BaPO3 (P21/c) was studied in MACE-MPA-0 (machine-learned potential) (remark: without LO-TO splitting), where its top zone-centre optical mode equals 1023 1/cm.
Within GFN1-xTB (tight binding), LiAg3Cl2Br2 (P4mm) (remark: without LO-TO splitting) is found to have a top zone-centre optical mode of 321 1/cm.
NbWS3Se (P3m1) was studied in GFN1-xTB (tight binding) (remark: without LO-TO splitting), where its top zone-centre optical mode equals 407 1/cm.
Within MACE-MPA-0 (machine-learned potential), the silver indium scandium oxide Ag2InScO4 (P-3m1) (remark: without LO-TO splitting) is found to have a top zone-centre optical mode of 588 1/cm.
A free-standing 2D crystal of sodium niobium chloride NaNbCl6 was studied in PBEsol (remark: without LO-TO splitting), where its top zone-centre optical mode equals 407 1/cm.
Within PBEsol, SnSiO4 (Cmmm) ((001) biaxial strain, ε = -3%) (remark: without LO-TO splitting) is found to have a top zone-centre optical mode of 890 1/cm.
Within PBEsol, AlGa2SbAs2 (P3m1) (remark: without LO-TO splitting) is found to have a top zone-centre optical mode of 331 1/cm.
Within LDA, Pb2SSe (P4/nmm) (remark: without LO-TO splitting) is found to have a top zone-centre optical mode of 188 1/cm.
In experiments on Ge (Fd-3m), the highest zone-centre phonon is 300 cm⁻¹ (at room temperature, by Raman spectroscopy, on intrinsic Ge). Within PBE, Ge (Cmcm) (remark: without LO-TO splitting) is found to have a top zone-centre optical mode of 290 1/cm.
Within LDA, CsCl-type CuZr (remark: without LO-TO splitting) is found to have a top zone-centre optical mode of 162 1/cm.
Cd2Zn2S3Se (P3m1) ((0001) biaxial strain, ε = +3%) was studied in Stillinger-Weber (force field) (remark: without LO-TO splitting), where its top zone-centre optical mode equals 460 1/cm.
Experiment gives Si0.5Ge0.5 (diamond-type random alloy, Fd-3m) a highest zone-centre phonon of 490 cm⁻¹ (film, 300 K, Raman scattering). wurtzite SiGe ((10-10) biaxial strain, ε = +2.4%) was studied in GFN1-xTB (tight binding) (remark: without LO-TO splitting), where its top zone-centre optical mode equals 323 1/cm.
the yttrium scandium indium nitride Y3Sc2InN6 (P2/m) was studied in PBEsol (remark: without LO-TO splitting), where its top zone-centre optical mode equals 617 1/cm.
Within PBE+D3(BJ), the tungsten molybdenum oxide WMoO4 (P-3m1) (remark: without LO-TO splitting) is found to have a top zone-centre optical mode of 726 1/cm.
Cs2Pb2H3Br3 (Pmm2) was studied in SevenNet-l3i5 (machine-learned potential) (remark: doubtful: it relaxed to a cell whose proportions differ from the given one's by over 8%; without LO-TO splitting), where its top zone-centre optical mode equals 769 1/cm.
A free-standing 2D crystal of iron selenide FeSe (biaxially strained in plane by -1.5%) was studied in PBE (remark: doubtful; without LO-TO splitting), where its top zone-centre optical mode equals 339 1/cm.
Within PBE, Al4P3As (P-4m2) (under biaxial strain of +2.25% in the (001) plane, other dimensions fixed) (remark: without LO-TO splitting) is found to have a top zone-centre optical mode of 428 1/cm.
In the lab, unstrained BN (hexagonal, AA' stacking, P63/mmc) shows a highest zone-centre phonon of 1366 cm⁻¹ (Raman spectroscopy). Within PBE, wurtzite BN ((0001) biaxial strain, ε = -1.5%) (remark: without LO-TO splitting) is found to have a top zone-centre optical mode of 1129 1/cm.
Within PBE+D3(BJ), MoSTe (R3m) (under 4 GPa pressure) (remark: without LO-TO splitting) is found to have a top zone-centre optical mode of 426 1/cm.
Within LDA, the tin lead sulfide SnPb3S4 (Cmmm) (under 2 GPa pressure) (remark: without LO-TO splitting) is found to have a top zone-centre optical mode of 257 1/cm.
intermetallic Li3Ga (Fm-3m) was studied in PBEsol (remark: without LO-TO splitting), where its top zone-centre optical mode equals 388 1/cm.
the hafnium zirconium nitride Hf3ZrN4 (C2/m) was studied in PET-OMat-S (machine-learned potential) (remark: without LO-TO splitting), where its top zone-centre optical mode equals 504 1/cm.
In2TeSe (R3m) was studied in CHGNet 0.3.0+D3(BJ) (machine-learned potential) (remark: doubtful: it relaxed to a cell whose proportions differ from the given one's by over 8%; without LO-TO splitting), where its top zone-centre optical mode equals 169 1/cm.
Within PET-OMAD-S (machine-learned potential), rock-salt TaC (Fm-3m) (at 2.5 GPa) (remark: without LO-TO splitting) is found to have a top zone-centre optical mode of 572 1/cm.